First-principles data

Task: estimate the r2SCAN+rVV10 result for C18H10Ca2CuO14 (space group P-1, #2).
Answer: volume 10.1 Å³ per atom
Measurements on it find a volume of 10.48 Å³/atom (296 K, diffraction).

Q: What does r²SCAN give for CuAg12In3 (space group P4/mmm)?
A: The interband ε2 (3 eV) is 6.1 and the interband ε2 (5 eV) is 3.3.

Task: estimate the r2SCAN+rVV10 result for CdSr2Cl6 (space group P2_1/c, #14).
Answer: mean electron mass 0.59 electron masses

Q: What does r²SCAN give for Pt11Zr9 (space group I4/m, #87)?
A: The resistivity times mean free path along worst axis is 26.0 ×10⁻¹⁶ Ω m².